Simulation summary

| Compound | Space group | Case | Method | Result | experiment |
|---|---|---|---|---|---|
| SmTiNi | P4/nmm | (001) surface | RPBE | nitrogen adsorption energy calculated with the RPBE functional -1.70 eV | - |
| CuPdS2 | Pmna | - | r²SCAN | calculated density 5.30 g/cm3; decomposition energy ΔE<sub>d</sub> (compound minus competing phases) 35 meV/atom; atomisation energy per atom 3.82 eV atom⁻¹; density of states at the Fermi energy 0.29 per eV per atom | - |
| Cd<sub>11</sub>ReAs<sub>24</sub> | C222, orthorhombic | - | r²SCAN+rVV10 | V/N 24.6 Å3/atom | - |
| CaGeO<sub>3</sub> | P-1, triclinic | - | HSE | V/N 13.7 Å3/atom | volume = 14.31 Å³/atom (diffraction) |